Formula  Symmetry  System  Functional  Remark  Result  measured
Sc3InN4  R-3m  -4.5% uniaxial strain along [0001], other dimensions held  DFT-PBEsol  -  electron effective mass 0.42 m_0  -
L12 NiPt3  -  -  optB88-vdW  -  volume per atom 14.7 Å³/atom  -
Pb2HfTiO6  P4/mmm  -  RPBE  -  volume per atom 13.8 Å³/atom  -
Ni5Ge3  C2/c  -  DFT-PBEsol  -  density of states within about 0.4 eV of the Fermi energy 0.527 states/eV per atom  -
Cs2Cd3N2Se  P6/mmm  -  DFT-PBE  -  heat of formation 0.13 eV/atom  -
ordered Cd0.2Hg0.8S  I-4m2  -  B3LYP  -  calculated lowest direct band-gap energy E_dir 0.882 eV  -
Pd4Se  P-421c  +1% biaxial strain in the (001) plane  LAK  -  density of states within about 0.2 eV of the Fermi energy 0.463 states/eV per atom  -
RhPd  P4/mmm  -  revPBE  -  density of states within about 0.2 eV of the Fermi energy 1.750 states/eV per atom; ⟨vF⟩ 3.547 10⁵ m/s  -
hexagonal close-packed Sn  -  -  rev-vdW-DF2  -  volume per atom 27.3 Å³/atom  Sn (I41/amd): volume = 27.05 Å³/atom (diffraction)
KCoF3  P4/mmm  -3% uniaxial strain along [100]  DFT-PBEsol  -  density of states within about 0.4 eV of the Fermi energy 0.672 states/eV per atom; maximum atom-resolved spin moment 2.630 μ_B; strain energy 3.740 meV atom⁻¹; uniaxial stress (+ tensile, − compressive) -3.182 GPa  unstrained KCoF3 (P4/mmm): ordered moment = 3.33 μB (powder, for Co, neutron diffraction)
Ca3Ag3As2P  P3  -  PBE+D3  doubtful: it includes the strain energy of another functional's geometry  total-energy difference E − E(ordered P-62m) -3.951 meV atom⁻¹  -
HfTe2  P-3m1  +2% biaxial strain in the (0001) plane  PBE+D3(BJ)  -  volume per atom 29.6 Å³/atom  -
BN  P-6m2  +2% biaxial strain in the (0001) plane  DFT (LDA)  -  strain energy 23.09 meV atom⁻¹; half-trace of the in-plane stress tensor (compression negative) 20.29 GPa  -
hexagonal close-packed Al  -  -  DFT-PBEsol  -  lowest optical phonon frequency at Γ (imaginary shown as negative) 142.2 cm⁻¹  -
IrCoGe2  P21  -  hybrid DFT (HSE06)  doubtful: the gap is so narrow that the bands may be crossed or inverted  calculated lowest direct band-gap energy E_dir 0.383 eV  -
Zr2CO  P4/mmm  -  MACE-MPA-0 (machine-learned potential)  -  lowest optical phonon frequency at Γ (imaginary shown as negative) 148.5 cm⁻¹  -
AgIn5S8  F-43m  -1% biaxial strain in the (001) plane  SevenNet-0 (machine-learned potential)  -  strain energy 0.440 meV atom⁻¹; half-trace of the in-plane stress tensor (compression negative) -0.298 GPa  -
zincblende ZnS  -  -0.75% biaxial strain in the (110) plane  PET-OMat-S (machine-learned potential)  -  strain energy 0.947 meV atom⁻¹; half-trace of the in-plane stress tensor (compression negative) -1.025 GPa  -
ordered GaTe0.25Se0.5S0.25  P3m1  -  PET-MAD-S 1.6+D3(BJ) (machine-learned potential)  -  bulk elastic modulus 33 GPa  -
PdNi3Si2  P-3m1  at 6 GPa  DFT (r2SCAN)  -  density of states within about 0.2 eV of the Fermi energy 0.508 states/eV per atom  -
NbWSi4  Cmmm  -  MACE-MPA-0 (machine-learned potential)  without LO-TO splitting  maximum zone-center phonon frequency (no LO-TO splitting) 402 cm⁻¹  -
Ru  Im-3m  -  DFT (r2SCAN)  -  volume per atom 13.9 Å³/atom  Ru (P63/mmc): volume = 13.57 Å³/atom (diffraction)
SrV2P4O14  P-1  +1.5% uniaxial strain along [010]  DFT-PBEsol  -  volume per atom 12.2 Å³/atom  -
ScAlN2  P4/mmm  at 3 GPa  DFT-PBE  -  ΔV/V -1.361 %  -
CrMn2Te3  C2/m  -  MACE-MPA-0 (machine-learned potential)  -  bulk elastic modulus 42 GPa  -
FeCoCuPb  F-43m  -  WC  -  ⟨vF⟩ 4.152 10⁵ m/s; maximum atom-resolved spin moment 2.865 μ_B  -
LiMgGa2Ge2  P3m1  -  DFT (LDA)  doubtful: it includes the strain energy of another functional's geometry  heat of formation -0.17 eV/atom  -
cubic K2SiF6  Fm-3m  +0.8% uniaxial strain along [001]  DFT-PBE  -  volume per atom 15.7 Å³/atom  unstrained K2SiF6 (Fm-3m): volume = 14.99 Å³/atom (diffraction)
W2S3Se  P3m1  -  DFT (LDA)  -  volume per atom 17.7 Å³/atom  -
Sb2Se3  -  isolated sheet, -2% biaxial strain in its plane  hybrid DFT (HSE06)  -  CBM depth below vacuum 4.18 eV  -
ordered W0.5Mo0.5STe  P-6m2  -0.8% biaxial strain in the (0001) plane  rVV10  -  cell parameter a 3.371 Å; unit cell dimension c 13.39 Å; calculated density 7.550 g/cm^3; average nearest-neighbor distance 2.607 Å; shortest W–neighbor distance in the first coordination shell 2.741 Å; d_max from W to its first coordination shell 2.741 Å  -
Rh2Bi  Fm-3m  -  rSCAN  -  heat of formation 0.08 eV/atom  -